DFT results

SCAN run on rhombohedral tungsten sulfide selenide (R3m, #160), periodic 1/1 multilayer finished: computed electronic band gap = 1.0 eV [observed: WSeS (R3m): optical gap 1.84 eV (film, 1 layer, photoluminescence band centre)]